Simulation summary

Q: What does GGA-PBE give for tetragonal YPbPS [P4/mmm, tetragonal]?
A: The D(E) averaged from about 0.2 eV below to about 0.2 eV above E$_F$ is 0.054 states/eV per atom, the G$_{VRH}$ is 41.33 GPa, the modulus of elasticity (Hill average) is 103.5 GPa, the elastic modulus C$_{11}$ is 130.3 GPa, the elastic modulus C$_{12}$ is 63.94 GPa and the elastic modulus C$_{13}$ is 21.02 GPa.

Q: What does GGA-PBEsol give for orthorhombic HfTa$_3$ [Cmmm, orthorhombic] (uniaxial [001] strain of +1.5%)?
A: The D(E) averaged from about 0.2 eV below to about 0.2 eV above E$_F$ is 1.485 states/eV per atom, the E$_{strain}$ is 2.080 meV per atom and the uniaxial stress (tension positive) is 2.594 GPa.

Q: What does HSE06@PBE give for rhombohedral Rb$_2$Sn$_2$O$_3$ [R-3m, rhombohedral] (+0.5% (0001) biaxial strain)?
A: The calculated lowest direct bandgap is 1.909 eV.

Task: estimate the HSE06@PBE result for NaZnP [P4/nmm] (-3% uniaxial strain along [001]).
Answer: calculated energy gap 1.56 eV

Q: What does PET-OMAD-S (machine-learned potential) give for GeSi3O8 [P2/m]?
A: The mean atomic volume is 8.2 Å³/atom.

Q: What does PET-OMat-S (machine-learned potential) give for stishovite (SiO2) [P42/mnm] (at 5 GPa)?
A: The mean atomic volume is 7.9 Å³/atom.
As measured, SiO2 (P42/mnm) at ambient pressure has a volume of 7.76 Å³/atom (diffraction).

Q: What does HSE06@PBE give for trigonal InAlSb$_2$ [P3m1, trigonal] ([11-20]–[0001] shear strain: +5.4%)?
A: The calculated lowest direct bandgap is 0.984 eV.

Task: estimate the GGA-PBEsol result for monoclinic K$_2$VNbO$_6$ [Pm, monoclinic].
Answer: ⟨d$_{NN}$⟩ (V site, 6-fold coordination) 2.080 Å

Q: What does TPSS give for bcc Ta?
A: The calculated energy gap is 0.00 eV.
Experimentally, Ta (Im-3m) has a band gap of 0 eV (a metal, no gap).

Task: estimate the PET-OMat-S (machine-learned potential) result for monoclinic Sc$_2$InAl$_3$N$_6$ [Cm, monoclinic].
Answer: min. optical phonon freq. at Γ (imag. as negative) 100.9 cm^-1

Task: estimate the r2SCAN+rVV10 result for trigonal WZrS$_2$Te$_2$ [P3m1, trigonal].
Answer: total DOS at the Fermi energy 0.315 states/eV per atom

Task: estimate the GGA-PBE result for orthorhombic Si$_3$GeSn$_2$ [Imm2, orthorhombic] (uniaxial [010] strain of +2%).
Answer: E$_{strain}$ 3.222 meV per atom and uniaxial stress (tension positive) 1.938 GPa

Task: estimate the GGA-PBE result for tetragonal InHF$_2$ [P4/mmm, tetragonal] (-2.4% biaxial (001) strain at constant perpendicular cell length).
Answer: conduction-band effective mass 0.31 mₑ

Q: What does LAK give for orthorhombic NbTi$_3$Si$_4$ [Pmmm, orthorhombic]?
A: The D(E) averaged from about 0.2 eV below to about 0.2 eV above E$_F$ is 0.535 states/eV per atom.

Q: What does r2SCAN meta-GGA give for monoclinic CrMn$_2$AsO$_7$ [Cm, monoclinic]?
A: The magnetization M is 1.00 μ_B/atom.

Task: estimate the GGA-PBEsol result for monoclinic MgZn$_2$O$_3$ [Cm, monoclinic] (+3.6% (100) biaxial strain).
Answer: conduction-band effective mass 0.21 mₑ

Task: estimate the MACE-MPA-0 (machine-learned potential) result for rhombohedral Pb$_4$S$_3$Se [R-3m, rhombohedral] (-1.5% (0001) biaxial strain).
Answer: mean atomic volume 27.6 Å³/atom

Q: What does r2SCAN meta-GGA give for tetragonal Ba$_5$Mn$_3$O$_{10}$ [I4/mmm, tetragonal]?
A: The maximum atom-resolved spin moment is 3.960 Bohr magnetons.

Q: What does PET-OMat-S (machine-learned potential) give for tetragonal RuCuAl$_2$ [P4/mmm, tetragonal]?
A: The mean atomic volume is 13.4 Å³/atom.

Task: estimate the rev-vdW-DF2 result for orthorhombic WMo$_3$Se$_8$ [Pmm2, orthorhombic] (+1.5% (010) biaxial strain) (remark: doubtful).
Answer: conduction-band effective mass 0.92 mₑ

Q: What does GGA-PBEsol give for monoclinic HfTiNb$_2$Si$_4$ [Pm, monoclinic]?
A: The D(E) averaged from about 0.2 eV below to about 0.2 eV above E$_F$ is 0.487 states/eV per atom.

Q: What does optB88-vdW give for monoclinic Sc$_2$GeSiO$_7$ [Cm, monoclinic]?
A: The conduction-band effective mass is 2.30 mₑ.

Q: What does GGA-PBEsol give for Nb3Co3SnGeSi2 [Pm] (+2% uniaxial strain along [100])?
A: The mean atomic volume is 15.3 Å³/atom.

Task: estimate the GGA-PBEsol result for ZrTi2GeO8 [P2] (+3% uniaxial strain along [010]).
Answer: calculated energy gap 2.53 eV

Q: What does PBEsol+D3(BJ) give for beta-InSe?
A: The calculated energy gap is 0.27 eV.
Experimentally, InSe (P63/mmc) has a band gap of 1.34 eV (12 K, photoluminescence).

Q: What does GGA-PBEsol give for BaVO2S [Pmm2] (spins ferromagnetic)?
A: The D(E) averaged from about 0.4 eV below to about 0.4 eV above E$_F$ is 0.442 states/eV per atom, the near-E$_F$ spin polarization is 65.00 % and the maximum atom-resolved spin moment is 0.730 Bohr magnetons.

Q: What does optB86b-vdW give for tetragonal Pb$_2$HfTiO$_6$ [P4/mmm, tetragonal]?
A: The calculated lowest direct bandgap is 1.659 eV.

Q: What does GGA-PBEsol give for tetragonal KNi$_2$Se$_2$ [I4/mmm, tetragonal] (+1% (001) biaxial strain)?
A: The mean atomic volume is 19.3 Å³/atom.
In the lab, unstrained KNi2Se2 (I4/mmm) shows a volume of 20.49 Å³/atom (diffraction).

Q: What does SevenNet-l3i5 (machine-learned potential) give for cubic MgSn$_2$TeO$_6$ [Fm-3m, cubic]?
A: The mean atomic volume is 12.8 Å³/atom.

Task: estimate the GGA-PBE result for hexagonal NdVGa$_3$ [P6$_3$/mmc, hexagonal].
Answer: mean atomic volume 19.5 Å³/atom

Task: estimate the revTPSS result for hexagonal Sc$_2$Fe$_3$Ga [P6$_3$/mmc, hexagonal].
Answer: D(E) averaged from about 0.4 eV below to about 0.4 eV above E$_F$ 0.893 states/eV per atom, near-E$_F$ spin polarization -26.11 % and maximum atom-resolved spin moment 1.776 Bohr magnetons

Task: estimate the PET-OMat-S (machine-learned potential) result for Co2Ni3Si10 [C2/m] (-2% biaxial strain in the (001) plane).
Answer: E$_{strain}$ 6.457 meV per atom and mean in-plane stress σ$_∥$ (positive = tensile) -4.099 GPa